Simulation summary

crystal & symmetry & system & functional & result & experiment \\
\hline
alpha-GeTe & R3m, rhombohedral & (0001) plane strained biaxially by -0.5% & r²SCAN & lattice constant a 4.166 Å; lattice constant c 11.12 Å; density 5.966 g/cm³; mean distance to the nearest neighbour 2.807 Å; shortest distance from Te to its first shell of neighbours 2.807 Å; longest distance from Te to its first shell of neighbours 3.301 Å & unstrained GeTe (R3m): density = 6.2 g/cm³; unstrained GeTe (rhombohedral distorted rocksalt, R3m): a = 4.165, c = 10.67 Å (309 K, hexagonal setting, neutron powder diffraction) \\
Ag$_2$CdPbS$_2$Se$_2$ & Fmm2, orthorhombic & - & r²SCAN & lattice constant a 8.318 Å; lattice constant b 8.535 Å; lattice constant c 12.17 Å; density 5.822 g/cm³; mean distance to the nearest neighbour 2.564 Å; shortest distance from Pb to its first shell of neighbours 2.572 Å & - \\
K2LiSb & R3m & - & GGA-PBEsol & lattice constant a 5.173 Å; density 2.606 g/cm³; mean distance to the nearest neighbour 3.233 Å & - \\
rutile SnO$_2$ & P4$_2$/mnm, tetragonal & - & HSE06 & lattice constant a 4.755 Å; lattice constant c 3.188 Å; density 6.942 g/cm³; mean distance to the nearest neighbour 2.059 Å; shortest distance from O to its first shell of neighbours 2.059 Å; longest distance from O to its first shell of neighbours 2.060 Å & a = 4.74 Å, density = 7 g/cm³ (tetragonal) \\